DFT results

When Ta$_{3}$Ni (Pm$\bar{3}$n) (constrained to the Ta$_{3}$Pd lattice) is calculated with DFT (r2SCAN) (remark: without LO-TO splitting), the highest zone-center phonon is 254 cm-1. When Ti$_{2}$PtAl$_{5}$ (Cmmm) is calculated with DFT (PBEsol) (remark: without LO-TO splitting), the highest zone-center phonon is 382 cm-1. We ran DFT-LDA on Pt2SeS (Fmmm) (-1.5% uniaxial strain along [100]) and found that its volume is 19.1 Å³/atom. We ran DD-r2SCANH on Li2ScTlS2Se2 (P1) and found that its computed smallest direct gap is 3.350 eV. When Nb$_{3}$VS$_{10}$ (Pm) is calculated with rVV10, the volume is 23.1 Å³/atom. We ran PET-OMAD-S (machine-learned potential) on Ga$_{4}$Al$_{3}$N$_{7}$ (R3m) and found that its shear modulus (Hill average) is 105.2 GPa, its Young's modulus (Hill average) is 265.8 GPa, its elastic constant C11 is 355.2 GPa, its elastic constant C12 is 116.3 GPa, its elastic constant C13 is 87.10 GPa and its elastic constant C33 is 386.8 GPa. When ZrGe$_{2}$O$_{6}$ (P$\bar{3}$1m) (+2.25% shear deformation between [11$\bar{2}$0] and [0001]) is calculated with DFT (r2SCAN), the lowest optical phonon at the zone centre (negative if imaginary) is 181.6 cm⁻¹, the mean electronic relative permittivity is 4.276 and the long-wavelength refractive index (mean over directions) is 2.068. We ran MACE-MPA-0 (machine-learned potential) on Li$_{3}$PSSe$_{3}$ (Cm) and found that its formation energy is -0.80 eV/atom. We ran Tersoff (force field) on zinc oxide (ZnO) (P3m1) (ε$_{biax}$ = +2.4% in the (0001) plane) and found that its lowest optical phonon at the zone centre (negative if imaginary) is 89.76 cm⁻¹. We ran OFR2 on AuIn3P2Se2 (P-4m2) and found that its volume is 26.3 Å³/atom. When L12 Pd$_{3}$Cu is calculated with vdW-DF2, the bulk modulus is 117 GPa. As measured, BiSBr (Pnma) has a volume of 26.00 Å³/atom (diffraction). When bismuth sulfobromide (BiSBr) (P2$_{1}$/m) is calculated with r2SCAN+rVV10, the volume is 30.3 Å³/atom.